TM run on Ca2HgNP (P4/mmm) finished: mean atomic volume = 19.8 Å^3/atom
HSEsol run on ScZrN (P-6m2) finished: min. optical phonon freq. at Γ (imag. as negative) = 49.94 cm-1
DFT (r2SCAN) run on ScCu2GaO4 (P-3m1), (0001) biaxial strain, ε = +2.25% finished: strain energy = 9.019 meV per atom, mean in-plane stress σ_∥ (positive = tensile) = 5.405 GPa
DFT (LDA) run on BaSrZnMoO6 (F-43m) finished: incompressibility = 161 GPa
OFR2 run on CsRbLi2Te2 (P4mm) finished: effective mass of electrons = 0.27 m0
DFT (PBEsol) run on InGa2B2P5 (R3m), at 1.5 GPa finished: mean atomic volume = 17.2 Å^3/atom
DFT (PBEsol) run on CuGaSnTe4 (I-4), in the unit cell of CuAlSnTe4 finished: average DOS within approximately ±0.2 eV of the Fermi level = 0.085 states/eV per atom
hybrid DFT (HSE06) run on K2SrIn (P4/mmm) finished: enthalpy of formation = 0.14 eV/atom
hybrid DFT (HSE06) run on CaAgAs (I4/mmm) finished: average DOS within approximately ±0.2 eV of the Fermi level = 0.226 states/eV per atom
DFT (PBEsol) run on rock-salt RaSe (Fm-3m) finished: direction-averaged optical dielectric constant = 5.338, isotropically averaged refractive index n(λ → ∞) = 2.310, linear birefringence (e-ray index minus o-ray index) = 0.000
DFT (PBEsol) run on HfGe2Si3N8 (R-3m) finished: calculated E_g^dir = 0.920 eV
DFT (r2SCAN) run on CuInC4N4 (P-43m) finished: static dielectric constant κ = 3.4
TM run on Cd2Hg4Se3S3 (P1) finished: enthalpy of formation = -0.26 eV/atom
DFT (LDA) run on orthorhombic MgSiN2 (remark: doubtful: it includes the strain energy of another functional's geometry) finished: enthalpy of formation = -1.50 eV/atom
CHGNet 0.3.0 (machine-learned potential) run on Pb2Sb2O4BrCl (Amm2), +1.6% uniaxial strain along [001], other dimensions held (remark: doubtful: it relaxed to a cell whose proportions differ from the given one's by over 8%) finished: strain energy = 0.403 meV per atom, uniaxial stress (tension positive) = 0.321 GPa
r2SCAN+rVV10 run on SnPbGe2Te6 (P312) finished: mass density = 6.153 g cm⁻³, mean nearest-neighbour (NN) spacing = 2.659 angstrom, unit-cell edge length a = 7.231 angstrom, unit-cell parameter c = 7.371 angstrom, mean nearest-neighbour (NN) distance of tin for a coordination number of 6 = 3.009 angstrom, mean nearest-neighbour (NN) distance of lead for a coordination number of 6 = 3.222 angstrom
DFT (PBEsol) run on NaBaAgGeSe4 (I-4) finished: reciprocal of the direction-averaged inverse hole effective mass = 1.904 m0
DFT (PBEsol) run on IrNi (P4/mmm) finished: Debye temperature (elastic) = 423.0 K
hybrid DFT (HSE06) run on rhombohedral Sb (R-3m), +1% biaxial strain in the (11-20) plane (remark: without LO-TO splitting) finished: ω_max(Γ) = 168 cm-1; vs observed: Sb (R-3m): highest zone-centre phonon = 150 cm⁻¹ (at room temperature, by Raman spectroscopy, on crystalline antimony of 99.999% purity)
PBEsol+DMFT run on NbPt3 (Pm-3m), -0.5% biaxial strain in the (001) plane finished: largest screened d-shell local moment in the paramagnetic phase = 0.350 μ_B, largest instantaneous d-shell magnetic moment = 1.741 μ_B, m*/m_band = 1.171
hybrid DFT (HSE06) run on Cs2As2TeSSe4 (P1) (remark: doubtful: it relaxed to a cell whose proportions differ from the given one's by over 8%) finished: calculated E_g^dir = 1.311 eV, reciprocal of the direction-averaged inverse hole effective mass = 0.904 m0
DFT (PBEsol) run on CsNaMoCl6 (P312), (0001) biaxial strain, ε = +2.4% finished: magnetization M = 0.22 μ_B/atom
optB88-vdW run on Ba2LaRuO6 (R-3), under uniaxial strain of +1% in the [11-20] direction (remark: not the ground state) finished: largest atomic spin magnetic moment = 1.960 μ_B; vs observed: unstrained Ba2LaRuO6 (P-1): ordered moment = 1.96 μB (powder, for Ru, neutron diffraction)
DFT (r2SCAN) run on In2Ga2As3Sb (P3m1), (0001) biaxial strain, ε = +0.5% finished: min. optical phonon freq. at Γ (imag. as negative) = 31.02 cm-1
hybrid DFT (HSE06) run on Ti4C (Pm-3m) finished: calculated VBM–CBM gap = 0.00 eV
AM05 run on Sr2PbO4 (P21/m) finished: enthalpy of formation = -1.94 eV/atom; vs observed: Sr2PbO4 (Pbam): formation enthalpy = -1565 kJ/mol (powder, 298.15 K, isoperibol solution calorimetry in 6M HCl)
DFT (PBEsol) run on Ga3AlAsSb3 (Pmm2), +2.4% biaxial strain in the (100) plane, other dimensions held finished: min. optical phonon freq. at Γ (imag. as negative) = 53.59 cm-1
DFT (PBEsol) run on Ca2OS (R-3m) finished: mean atomic volume = 17.7 Å^3/atom
optB88-vdW run on Cd4Zn4S7Se (P3m1) finished: enthalpy of formation = -0.83 eV/atom
PET-MAD-S 1.6 (machine-learned potential) run on Sn2Au4SbBi (I4/mmm) finished: min. optical phonon freq. at Γ (imag. as negative) = 33.20 cm-1
DFT (LDA) run on Sr2Au (Fm-3m), in the unit cell of Ba2Au finished: average DOS within approximately ±0.2 eV of the Fermi level = 0.993 states/eV per atom, average band velocity magnitude at E_F = 3.684 10⁵ m/s
DFT (r2SCAN) run on NaHfZrN3 (C2/m) finished: enthalpy of formation = -1.63 eV/atom